Simulation summary

Ga4AlInN6 (Cmmm), +1.6% uniaxial strain along [001] by GW (G0W0 from r2SCAN) => calculated E_g 1.35 eV
tetragonal PbY2 (P4/nmm), on the lattice of Y2Sb by PET-MAD-S 1.6 (machine-learned potential) => bulk modulus 66 GPa
AsS (Fm-3m) by rev-vdW-DF2 => electronic DOS in a window of about ±0.2 eV centered on the Fermi energy 0.669 states/eV per atom, mean Fermi speed 11.25 10⁵ m/s, energy difference ΔE with respect to the C2/c phase 270.0 meV/atom
orthorhombic AlPbZnZr (Pmmm) by DFT-LDA (remark: doubtful) => mean Fermi speed 5.883 10⁵ m/s
cubic CuNiPdPt (F-43m) by PET-OMat-S (machine-learned potential) (remark: doubtful: the cell is unstable against strain in DFT) => C11 170.9 GPa, C12 187.9 GPa, C44 108.7 GPa
antiperovskite Sc3InN (Pm-3m), +2.4% biaxial strain in the (111) plane by HSE06 hybrid DFT => electronic DOS in a window of about ±0.2 eV centered on the Fermi energy 0.413 states/eV per atom
CsTaSb2O8 (C2/m) by DFT (PBEsol) => median optical transition energy E_med 6.781 eV
hexagonal BrSbSe (P6_3mc), on the lattice of SbSeCl by r2SCAN+D3(BJ) => Hill shear modulus 18.28 GPa, Young's modulus (Voigt–Reuss–Hill average) 47.53 GPa, C11 69.14 GPa, C12 32.79 GPa, C13 26.05 GPa
Hf2CoPd9 (P4/mmm) by PBEsol+SOC => magnetic moment per atom 0.24 μB per atom
orthorhombic Cd2SSe2TeZn2 (Amm2) by DFT (PBEsol) => volume 25.6 Å³/atom
gamma-HZr (P4_2/mmc), +1.6% biaxial strain in the (001) plane, other dimensions held by DFT (PBEsol) => energy relative to the unstrained structure 4.321 meV/atom, average in-plane stress (σ_xx + σ_yy)/2 (tensile > 0) 3.748 GPa
rhombohedral IrRh4 (R-3m) by HSE06 hybrid DFT => electronic DOS in a window of about ±0.2 eV centered on the Fermi energy 0.882 states/eV per atom
MgSc2SiS6 (R-3) by HSE06 hybrid DFT => crystal density 2.861 g/cm3, mean distance to the closest neighbouring atom 2.393 angstrom, a-axis lattice constant 6.368 angstrom, c 16.59 angstrom, d_avg (S site to first-shell neighbours) 2.318 angstrom
ZrB12 (Fm-3m) by DFT (PBEsol) => volume 7.7 Å³/atom; vs lab value: volume = 7.82 Å³/atom (293 K, diffraction)
UPSe (P4/nmm), +2.4% uniaxial strain along [001], other dimensions held by DFT-LDA => calculated E_g 0.00 eV
tetragonal HfNiO6Sr2 (P4/mmm), -0.75% biaxial strain in the (110) plane by HSE06 hybrid DFT => calculated E_g 0.00 eV
tetragonal CuGe4Ir8Li3 (I4/mmm) by PET-OMAD-S (machine-learned potential) => bulk modulus 197 GPa
Fr2HfH6 (P-3m1) by PET-MAD-S 1.6+D3(BJ) (machine-learned potential) => heat of formation -0.13 eV/atom
CrAl4 (I4/m), spins ferromagnetic by r2SCAN meta-GGA (remark: doubtful: it relaxed to a cell whose proportions differ from the given one's by over 8%) => volume 14.9 Å³/atom
monoclinic Bi3Sb2Te2 (C2/m) by r2SCAN meta-GGA => a-axis lattice constant 15.76 angstrom, lattice parameter b 4.477 angstrom, c 7.539 angstrom, crystal density 7.485 g/cm3, mean distance to the closest neighbouring atom 3.004 angstrom, lattice angle β of the conventional cell 110.2 deg
trigonal ordered AlSe0.75S0.25 (P3m1) by r2SCAN+D3(BJ) => heat of formation -0.86 eV/atom
tetragonal AlNi8 (I4/mmm) by DFT-LDA => magnetic moment per atom 0.28 μB per atom
PbFBr, sheet by HSE03 => IP 7.73 eV
Au2AsBi (I-42d) by r2SCAN meta-GGA => volume 24.9 Å³/atom
monoclinic Ge2NiPd (P2_1/m), -2.4% uniaxial strain along [001] by HISS => electronic DOS in a window of about ±0.2 eV centered on the Fermi energy 0.223 states/eV per atom
tetragonal FeLaSi (P4/nmm), +3% biaxial strain in the (100) plane, other dimensions held by r2SCAN meta-GGA => mean distance to the closest neighbouring atom 2.538 angstrom, minimum distance from Si to its nearest neighbors 2.317 angstrom, distance from Si to its farthest first-shell neighbor 2.351 angstrom
WC-type SeZr by DFT-LDA => heat of formation -1.52 eV/atom
NbIr2Cu3Al2 (P3m1) by r2SCAN meta-GGA => electronic DOS in a window of about ±0.2 eV centered on the Fermi energy 0.492 states/eV per atom
MnRuBr6 (C2/m), on the lattice of CuRuBr6 by DFT-LDA => electronic DOS in a window of about ±0.2 eV centered on the Fermi energy 0.881 states/eV per atom, spin polarisation near the Fermi level -10.27 %, highest spin magnetic moment among all atomic sites 4.215 μB
monoclinic Ag5CuSn2 (Pm), -1% uniaxial strain along [001] by r2SCAN meta-GGA => volume 18.0 Å³/atom
rhombohedral Ag2Ga3Zn3 (R32) by SG4 => volume 15.8 Å³/atom
CuInSeS (P1), P1 order with 58% unlike pairs by DFT (PBEsol) => energy relative to the Cc ordering 29.38 meV/atom